Simulation summary

* strontium titanate [P4mm]: rev-vdW-DF2 calculated energy gap 1.78 eV [experiment: SrTiO3 (perovskite, Pm-3m): band gap = 3.26 eV]
* Mn<sub>2</sub>ZnTe<sub>3</sub> [P-3m1]: HSEsol calculated energy gap 0.00 eV
* Sr<sub>2</sub>ZrGeO<sub>6</sub> [Fm-3m], pressure: 5 GPa: HSE06@PBE calculated energy gap 6.41 eV
* GeS, sheet, on the lattice of GeSe: hybrid DFT (HSE06) calculated energy gap 2.43 eV
* Rb2PtS2 [Immm], +1.5% biaxial strain in the (001) plane: HSE06@PBE calculated energy gap 2.23 eV
* AgAuSn2 [P-3m1], on the lattice of AgCuSn2: DFT (PBE) calculated energy gap 0.00 eV
* ordered W<sub>0.75</sub>Mo<sub>0.25</sub>S<sub>2</sub> [Pmm2], (010) in-plane biaxial strain of +0.8%: HSE06@PBE calculated energy gap 1.30 eV [experiment: W0.75Mo0.25S2 (alloy, P63/mmc): optical gap = 1.9 eV (1 layer, reflectance contrast at room temperature)]
* ordered PbTe<sub>0.5</sub>S<sub>0.5</sub> [P4/mmm]: DFT (PBE) (remark: doubtful: the gap is so narrow that the bands may be crossed or inverted) calculated energy gap 0.13 eV